Computed values

rhombohedral CsBrF6 (#148) by r2SCAN+rVV10 => E_f -1.64 eV per atom
wurtzite BP by r2SCAN with independent particles and HSE06's gap, where absorption reaches 1 per μm (remark: by direct transitions alone, 2.13 eV above the indirect gap) => photon energy at which the absorption coefficient reaches 1 μm⁻¹ 3.84 eV
BiF5 (I4/m) by rev-vdW-DF2 => volume 15.5 Å^3/atom; vs expt.: volume = 15.26 Å³/atom (diffraction)
orthorhombic KCuS (potassium copper sulfide) (#62) by r2SCAN+rVV10 with independent particles and HSE06's gap, at 589 nm => optical birefringence at λ = 589 nm (provided ħω is below the direct bandgap) 0.489, refractive index at 589 nm (for photon energies below the direct gap) 2.07
hexagonal Sr2Mg2CuP3 (strontium magnesium copper phosphide) (#194) by r²SCAN => volume 22.2 Å^3/atom
orthorhombic Bi2MoO6 (bismuth molybdenum oxide) (#41) by r²SCAN => volume 14.1 Å^3/atom; vs expt.: Bi2MoO6 (Pca21): volume = 13.64 Å³/atom (diffraction)
MgPdGa (Pnma) by PBEsol, Reuss's bound at 300 K => BR (300 K, PBEsol) 79.6 GPa
ZrGeAs (P4/nmm) by r²SCAN => r2SCAN resistivity of a square wire of width 8 nm at room temperature 31.7 uOhm cm
Th2TcAl3 (R-3m) by r²SCAN => volume 20.4 Å^3/atom
B2 AuCd (#221) by r²SCAN => crystal density 13.65 g/cc, formation energy with respect to competing phases 5 meV atom⁻¹, E_coh 2.46 eV per atom, DOS(EF) 0.24 per eV per atom; vs expt.: AuCd (trigonal, P31m): density = 14.02 g/cm³ (298 K, X-ray density, X-ray diffraction)
tetragonal LaCuGe3 (lanthanum copper germanide) (#107) by r²SCAN => magnetization M 0.00 μ_B/atom
trigonal TlBaScBr6 (thallium barium scandium bromide) (#150) by r2SCAN+rVV10 => theoretical VBM–CBM gap 3.17 eV